Calculated properties

According to r2SCAN, KH2C10O8S4 in P-1 has a mean atomic volume of 13.8 Å³ per atom. In the lab, it shows a volume of 13.72 Å³/atom (293 K, diffraction).